DFT results

Crystal, Symmetry, System, Theory, Remark, Result, experiment
wolframite-type MgWO4, P2/c, "Ag substituting for Mg, 1 in 4", HSE06 hybrid DFT, -, calculated largest energy gap near the Fermi level 1.995 eV; calculated E_LUMO − E_HOMO 1.405 eV; net magnetic moment of the simulation cell (spin only) 1 μ_B; maximum local spin moment 0.566 μ_B, "MgWO4 (P2/c): optical gap = 4.17 eV (at an unstated temperature, by ultraviolet–visible spectroscopy, on a sample made by solid-state reaction)"
Sc5ZrSb6, C2/m, "(010) surface, 12.3 Å film", r2SCAN meta-GGA, -, N(E) within ~0.2 eV of EF 0.352 states/eV per atom, -
zinc-blende BeSe, #216, "iodine substitutional on selenium, 6.25% I-doped", DD-RSH-CAM, doubtful, net magnetic moment of the simulation cell (spin only) 0.250 μ_B; maximum local spin moment 0.010 μ_B, -
(100) BaSr8Ca4 surface, #87, 22.1 Å thick film, SOGGA, doubtful: it includes the strain energy of another functional's geometry, surface formation energy 0.48 J m⁻², -